Cd3ZnSe4 (P21), +1% uniaxial strain along [001] by GGA-PBE => calculated band gap 0.82 eV
orthorhombic TaTiSi$_{2}$ (Pmmm, no. 47) by DFT-LDA => calculated band gap 0.00 eV
hexagonal niobium monoarsenide (P6$_{3}$mc, no. 186) by revTPSS => calculated band gap 0.00 eV [experiment: NbAs (I41md): band gap 0 eV (a metal, no gap)]
SnGeSi6 (Pm) by GGA-PBE => calculated band gap 0.22 eV
tetragonal manganous fluoride (P4$_{2}$/mnm, no. 136), using the NiF$_{2}$ cell parameters by HSE => calculated band gap 4.75 eV [experiment: unstrained MnF2 (rutile, P42/mnm): band gap 9.0 eV]
InGaPAs (P-4m2), -0.75% biaxial strain in the (001) plane by PBE0@PBE => calculated band gap 1.86 eV
orthorhombic SnGeSe$_{2}$ (Pmn2$_{1}$, no. 31) by GW (G₀W₀@PBEsol) => calculated band gap 0.83 eV
Mo4Te7S (Cm), +3% biaxial strain in the (001) plane, other dimensions held by rev-vdW-DF2 => calculated band gap 0.52 eV
tetragonal La$_{2}$NiAl$_{8}$ (P4/mmm, no. 123), +1.12% shear deformation between [001] and [110] by GGA-PBE => calculated band gap 0.00 eV
monoclinic W$_{3}$SnSe$_{5}$Te$_{3}$ (Pm, no. 6) by PBE+D3(BJ) => calculated band gap 0.00 eV
rhombohedral Ru$_{4}$Ge$_{3}$Si (R3, no. 146) by GW (G₀W₀@PBEsol) (remark: doubtful: the step to a band edge, which was taken from another method's bands, may not hold here) => calculated band gap 0.29 eV
monoclinic In$_{3}$Ga$_{3}$S$_{2}$Se$_{4}$ (Cm, no. 8) by r²SCAN+D3(BJ) => calculated band gap 1.17 eV